We ran vdW-DF-cx on PbSc3Se4 in No. 221 (remark: doubtful: it includes the strain energy of another functional's geometry) and found that its formation energy per atom is -1.3 eV per atom.
We ran DFT-PBEsol on delta-AuSn in P63/mmc (+0.8% biaxial strain in the (11-20) plane) and found that its V/N is 23 Å3/atom. In experiments on unstrained AuSn (P63/mmc), the volume is 22.35 Å³/atom (diffraction).
When rocksalt LiI (+1.5% (001) biaxial strain) is calculated with HSE06@PBE, the computed band gap is 5.2 eV. When unstrained LiI (rock salt, Fm-3m) is measured, the band gap is 6.1 eV (mostly low-temperature values).
We ran DFT-PBEsol on beta-Mg3As2 in No. 164 and found that its softest optical mode frequency at q = 0 (negative if unstable) is 109.5 cm⁻¹.